| formula | symmetry | system | method | remark | result | measured |
|---|---|---|---|---|---|---|
| bcc K(111) surface | - | thickness t = 12.0 Å | DFT-PBE | doubtful | density of electronic states g(E) within roughly 0.2 eV on either side of the Fermi level 0.878 states/eV per atom | - |
| t-ZrO2 | - | - | DFT-PBE | - | volume 12 Å^3/atom | volume 11.13 Å³/atom (diffraction) |
| Ag2CuAl3 | P3m1 | Zn substituting for Al (next to 3 Ag and 9 Al), 1 in 12 | DFT-PBE | - | a 2.907 Å; c-axis length 13.08 Å; mean dopant–neighbour distance over the 12 closest atoms 2.847 Å; relative change in volume per atom -0.237 % | - |
| PtNiSi2(100) surface | Pmn2_1, #31 | thickness t = 3.5 Å | DFT-r2SCAN | - | electron work function 5.1 eV | - |
| Ti4VCrC4 | P-1 | S substituting for C (next to 2 Cr, 3 Ti and 1 V), 1 in 12 | DFT-r2SCAN | - | density of electronic states g(E) within roughly 0.4 eV on either side of the Fermi level 0.554 states/eV per atom | - |
| Sr2CuO3 | Immm, #71 | - | DFT-PBEsol | - | a 3.484 Å; lattice parameter b 3.913 Å; c-axis length 12.49 Å | a = 3.496 Å (X-ray powder diffraction, on the paper's own axes) |
| LiCdC12 | P6/mmm, #191 | substitutional Hg on the Cd site (Hg_Cd), substituted fraction x = 1/4 | GFN1-xTB (tight binding) | - | density of electronic states g(E) within roughly 0.4 eV on either side of the Fermi level 0.111 states/eV per atom | - |
| PdNiSi2 | Pmc2_1, #26 | - | SevenNet-l3i5 (machine-learned potential) | - | volume 14 Å^3/atom | - |